According to r2SCAN, rhombohedral TlPF6 (thallium(I) hexafluorophosphate) in R-3m (+0.8% equibiaxial strain in (0001)) (remark: doubtful: two programs disagree under PBEsol) has a volume per atom of 14.9 Å³ per atom. In experiments on unstrained TlPF6 (Pa-3), the volume is 15.64 Å³/atom (diffraction).
According to r2SCAN, BaCaCuIn in R3m has a volume per atom of 35.7 Å³ per atom.